Q: What does DFT (r2SCAN) give for Ga6AlN7 (space group Cm)?
A: The unit cell dimension a is 13.80 Å, the b is 3.168 Å and the c-axis length is 7.758 Å.

Q: What does DFT (r2SCAN) give for Nb substituting for Mo in MoP (space group P3m1) (1 in 18)?
A: The unit cell dimension a is 3.239 Å, the c-axis length is 3.191 Å, the mean dopant–neighbour distance over the 6 closest atoms is 2.483 Å and the relative change in mean atomic volume is 0.556 %.

Task: estimate the DFT (r2SCAN) result for ZnNbF6 (space group P312).
Answer: unit cell dimension a 4.958 Å and c-axis length 4.797 Å

Task: estimate the r2SCAN+D3(BJ) result for monoclinic gallium telluride (space group C2/m).
Answer: unit cell dimension a 17.58 Å, b 4.086 Å, c-axis length 10.54 Å, ρ_calc 5.385 g/cm3, nearest-neighbor distance averaged over all atoms 2.539 Å and interaxial angle β in the conventional cell 105.3 °
In experiments on it, a = 17.404, b = 4.077, c = 10.456 Å (on the paper's own axes) and the density is 5.44 g/cm³ (monoclinic).

Task: estimate the DFT (r2SCAN) result for Ba4SeTe3 (space group Pmmm).
Answer: unit cell dimension a 4.913 Å, b 6.975 Å and c-axis length 9.858 Å

Task: estimate the DFT (r2SCAN) result for Te substituting for Se in Cu2InSeS2 (space group Cc) (1 in 6).
Answer: unit cell dimension a 6.812 Å, b 11.72 Å, c-axis length 6.774 Å, mean dopant–neighbour distance over the 4 closest atoms 2.595 Å and relative change in mean atomic volume 1.244 %

Q: What does hybrid DFT (HSE06) give for a Te-on-Se substitution (Te_Se) in Mg2ZnSSe2 (space group Cmc21) (sublattice concentration 1/16)?
A: The unit cell dimension a is 12.41 Å, the b is 7.107 Å, the c-axis length is 6.608 Å, the mean dopant–neighbour distance over the 4 closest atoms is 2.716 Å and the relative change in mean atomic volume is 1.004 %.

Q: What does DFT (PBEsol) give for a thin film exposing the (0001) face of Cu2Sn3 (thickness ≈ 8 Å)?
A: The unit cell dimension a is 6.742 Å, the nearest-neighbor distance averaged over all atoms is 2.550 Å and the height difference Δz between the highest and lowest atoms is 7.201 Å.